Computed values

[HSE06@PBE] GeSe₂ [Fdd2], (100) face, 9.8 Å film: electron affinity = 4.1 eV
[PBEsol+D3(BJ)] HLi [Fm3̄m], (001) face, 4.0 Å film: electron affinity = 1.1 eV
[HSEsol] Ag₂HgSiTe₄ [I4̄2m], (100) face, 12.6 Å film: electron affinity = 4.5 eV
[PBE+D4] ZnO, (10-10) film, about 8 Å thick: electron affinity = 4.9 eV
[PBE] ordered Sc₀.₅In₀.₅N [P4/mmm], (110) face, 4.6 Å film: electron affinity = 3.7 eV
[PBEsol+D3] zinc-blende GaP [F-43m], (110) surface, 11.5 Å film: electron affinity = 4.3 eV [expt.: electron affinity = 3.74 eV ((110) face, photoemission ionisation energy less the band gap)]
[HSEsol] AsGa₃PSb [Imm2], (100) face, 10.1 Å film: electron affinity = 4.0 eV
[LAK] IrSbS [Pmn21], (100) surface, 3.8 Å film: electron affinity = 4.4 eV